First-principles data

Crystal; Symmetry; Case; Method; Formation energy [eV atom⁻¹]; measured
V3N2 (vanadium nitride); R-3; -; PBE; -0.94; -
Lu3Os; Pnma; -; r2SCAN; -0.32; -
RbFeO2; Pna21; -; r2SCAN; -1.78; -
Ba2FeRuO6 (barium iron ruthenium oxide); R-3m; -; r²SCAN+U; -2.25; -
K2NaZn3P3; P-6m2; -; HSE06; -0.50; -
ordered NaW1.5Mo1.5S3; P-6; -; r2SCAN; -0.74; -
Sr2ZnWO6; I4/m; -; HSEsol; -2.60; -
Mg2WN3; C2/c; -; r2SCAN; -0.94; -
BaRhO3 (barium rhodium oxide); Pnma; -; PBE; -1.67; -
NaZn2AlS4 (sodium zinc aluminum sulfide); I-42m; -; r2SCAN; -1.15; -
AgCdVO4 (silver cadmium vanadium oxide); Cmcm; -; r2SCAN; -1.76; -
FeSeO4; Cmcm; -; r²SCAN+U; -1.11; -
Rb2Zr2SnS6 (rubidium zirconium tin sulfide); P-31m; ISPIN = 1; r2SCAN; -1.53; -
CuVO2 (copper vanadium oxide); C2/c; -; r²SCAN+U; -1.80; -
intermetallic NbFe; Pm-3m; -; r2SCAN; 0.06; -
Li2ZnIn2S5 (lithium zinc indium sulfide); P-1; -; r²SCAN+rVV10; -1.01; -
LiMn2O4 (lithium manganese oxide); Imma; -; r²SCAN+U; -2.07; LiMn2O4 (Fd-3m): formation enthalpy -1381 kJ/mol (298 K)
KGaTeO5; P-1; -; r2SCAN; -1.61; -
NaMn2CrO6 (sodium manganese chromium oxide); C2/c; -; PBEsol; -1.88; -
Rb2Hg2Te3 (rubidium mercury telluride); I4/mmm; ISPIN = 1; HSEsol; -0.48; -
KMnVF6 (potassium manganese vanadium fluoride); Imma; -; r²SCAN+U; -3.09; -
Tl2GdO2Cl; P-3m1; -; r²SCAN+rVV10; -2.02; -
CrWO4; Cmmm; -; r²SCAN+U; -2.26; -
α-Cu2BaS2; -; -; r2SCAN; -1.12; -